rhombohedral BiInAg2Li4 (R3m, no. 160), neutral Li antisite on the Ag site (Li_Ag) (next to 1 Bi, 3 In and 10 Li), 32-atom cell by DFT (r2SCAN) => density of electronic states g(E) within roughly 0.4 eV on either side of the Fermi level 0.247 states/eV per atom
cubic BAs (F-43m) by PET-OMat-S+D3(BJ) (machine-learned potential) => mean atomic volume 13.6 A^3/atom; vs lab value: volume = 13.63 Å³/atom (diffraction)
orthorhombic AlGaInAs3 (Imm2, no. 44), (100) slab, 6.2 Å film by hybrid DFT (HSE06) => electron affinity (EA) 4.55 eV
tetragonal Pd2LaSb2 (P4/nmm, no. 129), Ge dopant on a Sb site (Ge_Sb) (5-fold site), 25% Ge by DFT (r2SCAN) => a 4.598 angstrom, lattice parameter c 10.47 angstrom, mean dopant–neighbour distance over the 5 closest atoms 2.565 angstrom, per-atom volume change ΔV/V0 -3.744 %